We ran HSE12 on LiIn2PS2 (I-4m2) and found that its calculated E_gap is 2.4 eV.
When HfZr₂Al (P4/mmm) is calculated with PBEsol, the calculated E_gap is 0.0 eV.
Experimentally, SiO2 (phase not stated) has a band gap of 9.0 eV (300 K). We ran vdW-DF3-opt2 on orthorhombic tridymite (SiO2) (C2221) and found that its calculated E_gap is 5.4 eV.
We ran HSE06 on NiSnO3 (R-3) (-1.5% uniaxial strain along [11-20]) and found that its calculated E_gap is 3.4 eV.
When Sc₂TiPt₃ (Immm) is calculated with SOGGA11, the calculated E_gap is 0.0 eV.
We ran r²SCAN on In₂AlGaTe₄ (I4̄2m) (remark: doubtful: the gap is so narrow that the bands may be crossed or inverted) and found that its calculated E_gap is 0.1 eV.
We ran HSE06 on Mg₄ZnS₂Te₃ (R3m) and found that its calculated E_gap is 2.2 eV.
When SrCd2As2 (R-3m) is calculated with PBEsol, the calculated E_gap is 0.0 eV.
We ran PBEsol on FeCr₂S₄ (C2/m) (-1.6% biaxial strain in the (001) plane) and found that its calculated E_gap is 0.0 eV.
We ran rMS-RPBEl on MgNiIn (I4mm) (on the lattice of MgPtIn) and found that its calculated E_gap is 0.0 eV.
We ran LDA on RbSc₂Cl₇ (Cmmm) and found that its calculated E_gap is 2.3 eV.
We ran rVV10 on PdSiS3 (C2/m) (-0.75% uniaxial strain along [010]) and found that its calculated E_gap is 1.0 eV.
In experiments on unstrained FeGe2 (I4/mcm), the band gap is 0 eV (metallic, no gap). When FeGe₂ (I4/mcm) (+2.4% biaxial strain in the (110) plane) is calculated with PBEsol, the calculated E_gap is 0.0 eV.
We ran PBEsol on RuCo₂Ni₂ (R3̄m) (+1.6% biaxial strain in the (0001) plane) and found that its calculated E_gap is 0.0 eV.
Measurements on Ga2O3 (phase not stated) find a band gap of 4.8 eV (native surface oxide on Ga). We ran GW (G0W0@r2SCAN) on Ga₂O₃ (Pbcn) (-2% uniaxial strain along [001]) and found that its calculated E_gap is 4.6 eV.
We ran HSE06 on Sc2CoIn (P4/mmm) and found that its calculated E_gap is 0.0 eV.
When SiP (Cmc21) is measured, the band gap is 1.71 eV. When SiP (R-3m) is calculated with rev-vdW-DF2, the calculated E_gap is 0.4 eV.
When LaRu₂Zn₂C (P4/mmm) is calculated with PBEsol+DMFT, the calculated E_gap is 0.0 eV.
When Ag₂LuGaSe₄ (I4̄) is calculated with HSE06, the calculated E_gap is 2.2 eV.
Experimentally, PtS (P42/mmc) at ambient pressure has an optical gap of 0.8 eV (298 K). When tetragonal PtS (at 6 GPa) is calculated with EV93, the calculated E_gap is 0.7 eV.
Measurements on unstrained MgTe (phase not stated) find a band gap of 3.6 eV. We ran HSE06 on NiAs-type MgTe (+1.5% biaxial strain in the (0001) plane) and found that its calculated E_gap is 1.4 eV.
We ran r²SCAN on CuPt-ordered GaAlAs₂ (-1.5% biaxial strain in the (0001) plane) and found that its calculated E_gap is 1.5 eV.
We ran PBEsol+DMFT on La₂NiPdMn₂Ge₄ (C222) and found that its calculated E_gap is 0.0 eV.
We ran HSE06 on SrCa₂Al (P4mm) and found that its calculated E_gap is 0.0 eV.